Formula, Symmetry, System, Theory, Remark, Result, experimental value
Ge4 Ni1 Pd3, #6, -, MACE-MPA-0 (machine-learned potential), -, enthalpy of formation -0.40 eV/atom, -
B2 AlNi, Pm-3m, -, GGA-PBEsol, -, average volume per atom 11.8 Å3/atom, volume 11.96 Å³/atom (diffraction)
Nb1 O5 Ta1, #31, ε_biax = -1.5% in the (010) plane, PET-MAD-S 1.6+D3(BJ) (machine-learned potential), -, average volume per atom 13.5 Å3/atom, -
Al1 O3 Y1, #167, -, GGA-PBE, -, average volume per atom 10.4 Å3/atom, Al1 O3 Y1 (P63/mmc): volume 12.34 Å³/atom (diffraction)
Ca1 Cl1 N1 Sr1, #160, ε_biax = +1.2% in the (0001) plane, GGA-PBE, -, average volume per atom 21.7 Å3/atom, -
Ti2PbSnO6, R-3, -, rSCAN, -, enthalpy of formation -2.34 eV/atom, -
ordered Cs0.25Li0.75FeF3, #6, -, r²SCAN, -, net spin moment 0.00 μ_B/atom, -
ordered SnMoS0.5Se3.5, #156, -, PBE+D3(BJ), -, ρ_calc 6.425 g/cm3; mean distance to the closest neighbouring atom 2.622 Å; a-axis lattice constant 3.487 Å; c lattice constant 24.89 Å; ⟨d⟩ from the Sn site to its 6 NNs 2.699 Å, -
Co6 Ir1 Ni1, #187, -, r²SCAN, -, average volume per atom 11.2 Å3/atom, -
KNaFeF4, Amm2, -, r²SCAN, -, largest local magnetic moment (spin contribution) 3.344 Bohr magnetons, -
N2 Sb1 Zr2, #139, at 2 GPa, GGA-PBEsol, -, frequency of the lowest Γ-point optical mode (negative values denote imaginary frequencies) 53.36 cm⁻¹, -
magnesite (MgCO3), R-3c, "+3% biaxial strain in the (0001) plane, other dimensions held", HSE06@PBE, -, theoretical VBM–CBM gap 7.05 eV, -
B1 Ga2 In3 N6, #156, -, HSE06@PBE, -, theoretical E_g^dir 1.103 eV, -
Al2 Ga1 N3, #8, -, GGA-PBE, -, hole effective mass m_h* harmonically averaged over directions 0.642 m_0, -
Cd1 Cu1 Ge2 O6, #146, -, DFT-LDA, "doubtful: the run may have ended in a false, metastable or unconverged electronic or spin state", net spin moment 0.00 μ_B/atom, -
HfMoO5, I4mm, -, GGA-PBEsol, doubtful, hole effective mass m_h* harmonically averaged over directions 1.522 m_0, -